[SevenNet-0 (machine-learned potential)] ZrTiO4 [P2/c], (010) surface, 10.2 Å film: surface energy γ = 0.53 J/m^2
[PBEsol] KIrS2 [R-3m], (11-20) surface, 5.6 Å film: surface energy γ = 0.96 J/m^2
[HSE06] Hf2NbC3 [I4/mmm, No. 139]: near-Fermi-level density of states (DOS, window half-width ≈ 0.2 eV) = 0.174 states/eV per atom
[PBEsol] Y3Rh2NiIn3 [P31m, No. 157]: near-Fermi-level density of states (DOS, window half-width ≈ 0.4 eV) = 0.648 states/eV per atom
[PBEsol] CaFe3O5 [Cmcm, No. 63] (remark: doubtful): volume per atom = 9.9 Å^3/atom [lab value: volume = 10.62 Å³/atom (diffraction)]
[r2SCAN] MgHfZrPd [P4mm], (110) surface, 11.5 Å film: vacuum work function = 3.93 eV
[PBEsol] Cu17In2 [R-3m, No. 166]: cell parameter a = 8.260 Å, lattice constant c = 12.33 Å
[PBEsol] Cu6ZnO8 [I4/mmm, No. 139], Se_O, 1 in 16: substitution energy = 2.48 eV
[PBEsol] Pt2Ni5Ga2 [C2/m, No. 12]: calculated band gap Eg = 0.00 eV
[TM] Cd2SnO4 [Pbam, No. 55], Rh_Cd, 1 in 8: total magnetic moment per cell = 2.938 μB, largest on-site spin moment = 2.208 μB
[rVV10] ordered HfS1.5Se0.5 [Pm, No. 6], nanosheet, 2 layers (remark: doubtful): effective mass of electrons = 0.44 mₑ
[PBEsol] Chevrel-phase EuMo6Se8: near-Fermi-level density of states (DOS, window half-width ≈ 0.4 eV) = 0.787 states/eV per atom, spin polarisation in the vicinity of the Fermi level = 48.80 %, largest on-site spin moment = 6.678 μB
[r2SCAN+D3(BJ)-ATM] Cd2CuP2O8(001) [P-1, No. 2], 6.5 Å film: magnetic moment per atom = 0.08 μB/atom
[LDA] Ba2PN3 [P-1, No. 2] (remark: doubtful: it includes the strain energy of another functional's geometry): ΔEf = -1.45 eV/atom
[PBEsol] CaGeO3 wollastonite [P-1], Pb substituting for Ge (site 3 of 3), 1 in 6: calculated largest eigenvalue gap in the neighborhood of the Fermi level = 2.246 eV, calculated HOMO-LUMO energy gap ΔEHL = 2.246 eV
[HSE06+D3] CaHI [P4/nmm, No. 129], nanosheet, 3 layers (remark: doubtful: the cell may not be fully relaxed): ionization potential (IP) = 6.99 eV
[r2SCAN] MgZr2N3 [Pnma, No. 62]: near-Fermi-level density of states (DOS, window half-width ≈ 0.4 eV) = 0.166 states/eV per atom
[PET-OMat-S (machine-learned potential)] Au6GeBi2 [P-3m1] (remark: doubtful: it relaxed to a cell whose proportions differ from the given one's by over 8%): ΔEf = 0.01 eV/atom
[LDA] Rb4PbBr6 [R-3c, No. 167], In_Pb, 1 in 4: total magnetic moment per cell = 1 μB, largest on-site spin moment = 0.493 μB
[MS-PBEl] A15 V3Sn, Ti_V, 1 in 24: near-Fermi-level density of states (DOS, window half-width ≈ 0.4 eV) = 1.273 states/eV per atom
[HSE03] BaCoTaO5 [C2/c], (010) surface, 9.5 Å film (remark: doubtful: it includes the strain energy of another functional's geometry): surface energy γ = 1.51 J/m^2
[PBEsol] Y3NbRu4 [P4/mmm], neutral Y vacancy (14-fold site), 32-atom cell, from the pure elements: energy of formation = 4.49 eV
[PBEsol] InGa2AsSb2 [Pm, No. 6], Va_Ga^× (site 1 of 4), 24-atom cell, from the pure elements: energy of formation = 1.73 eV
[HSE06] La6RuSn2(10-10) [P-62m, No. 189], 14.5 Å film: near-Fermi-level density of states (DOS, window half-width ≈ 0.2 eV) = 0.764 states/eV per atom
[r2SCAN] V3B2 [P4/mbm, No. 127]: near-Fermi-level density of states (DOS, window half-width ≈ 0.4 eV) = 0.366 states/eV per atom
[r2SCAN] VFe4Al3 [P4/mmm], neutral Al vacancy (site 1 of 2), 32-atom cell (remark: doubtful): near-Fermi-level density of states (DOS, window half-width ≈ 0.4 eV) = 0.617 states/eV per atom, spin polarisation in the vicinity of the Fermi level = -37.65 %, total magnetic moment per cell = 13.3 μB, largest on-site spin moment = 2.118 μB
[r2SCAN+SOC] NbW(100) [P4/nmm, No. 129], 11.3 Å film: calculated band gap Eg = 0.00 eV
[PBEsol] Mg2La3Pt2AuIn(010) [Amm2, No. 38], 19.7 Å film: surface energy γ = 1.20 J/m^2
[r2SCAN] TiMoN2 [P-3m1, No. 164]: ΔEf = -1.15 eV/atom
[rev-vdW-DF2] 2H epsilon-GaSe, Mg_Ga (site 1 of 2), 1 in 16 (remark: doubtful): total magnetic moment per cell = 0.221 μB, largest on-site spin moment = 0.024 μB
[r2SCAN+rVV10] frankdicksonite (BaF2): calculated minimum direct band gap = 7.414 eV [lab value: smallest direct gap = 11.0 eV (far-UV reflectance)]
[r2SCAN] BaRhZn2(11-20) [R3m, No. 160], 4.4 Å film: surface energy γ = 0.73 J/m^2